Computed values

- trigonal YScAlN3 (space group P3m1): PBEsol average volume per atom 11 Å^3/atom
- tetragonal FePt2Li (space group P4/mmm), with the lattice vectors of FePt2Ni: PBE magnetization M 0.9 Bohr magnetons per atom
- CsCl-type HfRu, (110)-plane biaxial strain: -2%: MACE-MPA-0 (machine-learned potential) lowest q = 0 optical phonon frequency ν_opt (minus sign if imaginary) 143.3 cm⁻¹
- rhombohedral Sb2Se2Te (space group R3m), (0001)-plane biaxial strain: -2%: PET-OMat-S+D3(BJ) (machine-learned potential) strain energy 4.352 meV/atom, avg. in-plane stress (+ = tension) -1.308 GPa
- Heusler Ni2MnSn: SevenNet-l3i5 (machine-learned potential) average volume per atom 14 Å^3/atom; vs experiment: volume = 13.91 Å³/atom (diffraction)
- trigonal GaAlSb2 (space group P3m1): PBEsol Voigt–Reuss–Hill shear modulus 29.13 GPa, VRH Young's modulus 73.79 GPa, c11 95.92 GPa, c12 35.03 GPa, c13 24.95 GPa, c33 112.0 GPa
- marcasite ruthenium diphosphide, uniaxially strained by +3% along [100], zero transverse strain: MACE-MPA-0+D3(BJ) (machine-learned potential) (remark: without LO-TO splitting) highest phonon wavenumber at q = 0 (without LO–TO splitting) 413 cm⁻¹
- trigonal MgCd2ZnS4 (space group P3m1), (0001)-plane biaxial strain: +1.5%: HSE06@PBE calculated Eg (direct) 2.623 eV
- cubic Cd4S3Se (space group P-43m): PBE average volume per atom 27 Å^3/atom
- ReO3-type tungsten(VI) oxide, (001)-plane biaxial strain: -0.75%: PET-OMat-S (machine-learned potential) strain energy 3.209 meV/atom, avg. in-plane stress (+ = tension) -4.860 GPa
- rhombohedral Pb2ZrHfO6 (space group R3m): HSE06@PBE calculated band gap Eg 4.1 eV
- tetragonal VNi2 (space group I4/mmm): PBE average volume per atom 12 Å^3/atom; vs experiment: VNi2 (Immm): volume = 11.57 Å³/atom (diffraction)
- orthorhombic GeSi2O6 (space group C222): LDA electron effective mass m* 0.78 mₑ
- tetragonal Ruddlesden-Popper Sr3Hf2O7, under uniaxial strain of -1% in the [110] direction: SevenNet-l3i5 (machine-learned potential) average volume per atom 15 Å^3/atom
- tetragonal KNi2Se2 (space group I4/mmm), (001)-plane biaxial strain: +0.8%: PET-OMat-S (machine-learned potential) strain energy 0.245 meV/atom, avg. in-plane stress (+ = tension) 0.226 GPa
- NaCoCl3 (space group Cmcm), +1.6% biaxial strain in the (001) plane: PBE+U magnetization M 0.6 Bohr magnetons per atom
- monoclinic tungsten diphosphide (space group C2/m), under uniaxial strain of +1.2% in the [001] direction: PET-MAD-S 1.6 (machine-learned potential) average volume per atom 15 Å^3/atom; vs experiment: unstrained WP2 (C2/m): volume = 14.60 Å³/atom (diffraction)
- tetragonal Ca4NSbBr2 (space group I-4m2), P = 4 GPa: PBEsol lattice parameter along the a axis 5.662 Å, cell parameter along the c axis 11.89 Å, density ρ 3.970 g/cc, mean distance to the closest neighbouring atom 2.635 Å, shortest Br nearest-neighbour distance 2.831 Å, longest center-to-vertex distance in the Br coordination polyhedron 3.005 Å
- cubic FeZn (space group Pm-3m): optB88-vdW calculated band gap Eg 0.0 eV
- cubic RuNi2Ga (space group Fm-3m): PBEsol magnetization M 0.3 Bohr magnetons per atom
- CaSn3O4, ultrathin sheet: PBEsol (remark: doubtful) ionization energy 3.7 eV
- orthorhombic In6P5As (space group C222): PET-MAD-S 1.6 (machine-learned potential) bulk modulus B0 63 GPa
- rhombohedral IGZO (space group R3m), (0001)-plane biaxial strain: +2%: PBE+U electron effective mass m* 0.20 mₑ; vs experiment: unstrained InGaZnO4 (R-3m): electron mass = 0.2 m_e (Seebeck coefficient against carrier density)
- zinc-blende gallium nitride (space group F-43m): MACE-MPA-0 (machine-learned potential) average volume per atom 12 Å^3/atom; vs experiment: GaN (P63mc): volume = 11.52 Å³/atom (diffraction)